We ran hybrid DFT (HSE06) on Hf₂Ba₃O₇ [I4/mmm] ((100) biaxial strain, ε = -1.5%) and found that its computed E_gap is 5.1 eV.

When PbTiZrS₂ [Cmcm] is calculated with HSE12s, the computed E_gap is 0.0 eV.

We ran GW (G0W0@r²SCAN) on AlAuScLi [F4̄3m] and found that its computed E_gap is 0.7 eV.

When Cu3Te2 [P4mm] is calculated with SCAN, the computed E_gap is 0.0 eV.

When MoSrF₆ [C2/m] is calculated with hybrid DFT (HSE06) (remark: doubtful), the computed E_gap is 2.2 eV.

When Pd₃Ta [R3̄m] is calculated with DFT (PBEsol), the computed E_gap is 0.0 eV.

When Ag₂CS₃ [P2₁/m] is calculated with DFT (r2SCAN) (remark: doubtful: the gap is so narrow that the bands may be crossed or inverted), the computed E_gap is 0.1 eV.

We ran B3LYP on Cd3SeS2 [Cmc21] and found that its computed E_gap is 2.2 eV.

We ran hybrid DFT (HSE06) on PtLaAs [P6̄m2] and found that its computed E_gap is 0.0 eV.

When Au₉Ti₂Hf [P3̄m1] is calculated with DFT (PBEsol), the computed E_gap is 0.0 eV.

We ran hybrid DFT (HSE06) on LaAcCs₂Se₄ [P2/m] and found that its computed E_gap is 3.1 eV.

When α-cristobalite SiO₂ [P4₁2₁2] ((100) biaxial strain, ε = +2%) is calculated with LAK, the computed E_gap is 5.7 eV. In the lab, unstrained SiO2 (hexagonal, P3121) shows a band gap of 8.9 eV (direct).

When Ga₂BaTe₄ [P4/nbm] (constrained to the BaIn₂Te₄ lattice) is calculated with hybrid DFT (HSE06), the computed E_gap is 1.4 eV.

We ran hybrid DFT (HSE06) on InAl₂P₃ [P6₃22] ((101̄0) biaxial strain, ε = -3.6%) and found that its computed E_gap is 0.0 eV.

We ran DFT (r2SCAN) on InB₃P₂Sb₂ [P4̄m2] (remark: doubtful: the gap is so narrow that the bands may be crossed or inverted) and found that its computed E_gap is 0.0 eV.

We ran DFT (r2SCAN) on ordered In₀.₂₅Ga₀.₇₅Te₀.₅S₀.₅ [P3m1] (P = 3 GPa) and found that its computed E_gap is 0.3 eV.

When Ga2NSb [Pmc21] (+2.4% uniaxial strain along [100]) is calculated with HISS, the computed E_gap is 0.0 eV.

We ran SOGGA11-X on ordered In₀.₂₅Ga₀.₂₅Al₀.₅N [P4̄2m] (P = 10 GPa) and found that its computed E_gap is 5.4 eV.

We ran B3PW91 on SnSi5 [P3m1] and found that its computed E_gap is 1.1 eV.

We ran hybrid DFT (HSE06) on BiNd₂O₂ [I4/mmm] and found that its computed E_gap is 0.0 eV.

When CuGeF₆ [P1̄] ((001) biaxial strain, ε = -1.5%) is calculated with DFT (PBEsol), the computed E_gap is 0.4 eV.

We ran hybrid DFT (HSE06) on PtIrTi [P6₃/mmc] and found that its computed E_gap is 0.0 eV.

When kesterite CdCu₂GeSe₄ [I4̄] is calculated with hybrid DFT (HSE06), the computed E_gap is 1.0 eV. Experiment gives CdCu2GeSe4 (α, stannite type, I-42m) a band gap of 1.29 eV.

We ran hybrid DFT (HSE06) on Bi2S3 [P-421c] and found that its computed E_gap is 2.0 eV. Experiment gives Bi2S3 (Pnma) a band gap of 1.3 eV (direct).

When GaCdInF₆ [P312] is calculated with GW (G0W0@HSE06), the computed E_gap is 5.9 eV.

We ran DFT (r2SCAN) on Ta₄Ba₅O₁₅ [P3̄m1] (+3% equibiaxial strain in (0001), other strain components zero) and found that its computed E_gap is 3.5 eV. Measurements on unstrained Ta4Ba5O15 (P-3m1) find a band gap of 4.5 eV (powder, diffuse reflectance).

We ran revPBE0+SOC on Sn₇STe₆ [R3̄m] (constrained to the Pb₇STe₆ lattice) and found that its computed E_gap is 0.7 eV.

When BeO [P4₂/mnm] is calculated with CAM-B3LYP, the computed E_gap is 12.6 eV. Measurements on BeO (P63mc) find a band gap of 10.59 eV (ground-state structure, not zinc-blende).

When ordered LaPtI₀.₂₅Br₀.₇₅ [Cm] is calculated with r²SCAN+D3(BJ), the computed E_gap is 1.4 eV.

We ran r²SCAN0 on ScRbSbH [P3m1] and found that its computed E_gap is 3.3 eV.

When RbO2Cl [Cmcm] (+1.8% shear strain between [001] and [100]) is calculated with DFT (LDA), the computed E_gap is 1.9 eV.

When CdAgKS₂ [P2/c] is calculated with hybrid DFT (HSE06), the computed E_gap is 2.9 eV. Measurements on CdAgKS2 (alloy, P-3m1) find a band gap of 1.92 eV (diffuse reflectance).